We ran GFN1-xTB (tight binding) on orthorhombic Al3P2As (Imm2, no. 44) (uniaxial strain ∥ [001]: -0.75%) and found that its strain energy E_s is 0.231 meV atom⁻¹ and its axial stress under uniaxial loading (tensile positive) is -0.459 GPa.
We ran GGA-PBE on orthorhombic ScTaGe4 (F222, no. 22) (uniaxial strain ∥ [100]: +1.6%) and found that its average DOS within approximately ±0.2 eV of the Fermi level is 0.353 states/eV per atom, its strain energy E_s is 2.663 meV atom⁻¹ and its axial stress under uniaxial loading (tensile positive) is 3.057 GPa.
When monoclinic Sc4AlInN6 (C2/m, no. 12) (uniaxially strained by +1% along [010], zero transverse strain) is calculated with PET-OMAD-S (machine-learned potential), the strain energy E_s is 1.300 meV atom⁻¹ and the axial stress under uniaxial loading (tensile positive) is 3.811 GPa.
When rorisite (CaFCl) is calculated with r²SCAN, the volume per atom is 17.2 Å³ per atom. When it is measured, the volume is 17.23 Å³/atom (diffraction).
We ran PBE+U on orthorhombic perovskite ScCrO3 and found that its volume per atom is 10.4 Å³ per atom.
When tetragonal CsP4F13 (I-4, no. 82) is calculated with HSE06@PBE, the calculated lowest direct band-gap energy E_dir is 6.296 eV.
We ran SevenNet-0 (machine-learned potential) on monoclinic In2GaAlSb4 (Cm, no. 8) and found that its θ_D from the mean sound velocity is 167.8 K.
When monoclinic Fe2Pt2PdNi (Cm, no. 8) (uniaxial strain ∥ [100]: +3.6%) is calculated with GGA-PBE, the average DOS within approximately ±0.2 eV of the Fermi level is 0.846 states/eV per atom, the spin polarization P close to the Fermi level is -51.85 % and the highest spin moment of any atom is 2.994 μB.
When tetragonal Ba2Cu3As2O2 (I4/mmm, no. 139) is calculated with r²SCAN (remark: doubtful: it includes the strain energy of another functional's geometry), the enthalpy of formation is -1.18 eV per atom.
We ran GGA-PBEsol on Ti2SnO6 (C222) and found that its min. optical phonon freq. at Γ (imag. as negative) is -36.22 cm^-1.
When trigonal BeCd2Se2Te (P3m1, no. 156) is calculated with GGA-PBE, the bulk modulus is 48 GPa.
When monoclinic Cd5Se2Te3 (Cm, no. 8) is calculated with r²SCAN, the volume per atom is 32.6 Å³ per atom.
When CsRb3F2Br2 (I4/mmm) is calculated with GGA-PBE, the calculated electronic band gap is 4.14 eV.
When triclinic In6P3As2Sb (P1, no. 1) is calculated with r²SCAN, the volume per atom is 28.1 Å³ per atom.
When monoclinic CdSnO2 (P21/m, no. 11) is calculated with PW91, the direction-averaged hole mass m_h (harmonic mean) is 0.896 mₑ.
When an ultrathin sheet of RuFeCSe (constrained to the RuFeCTe lattice) is calculated with GGA-PBE, the magnetic moment is 0.42 μB/atom.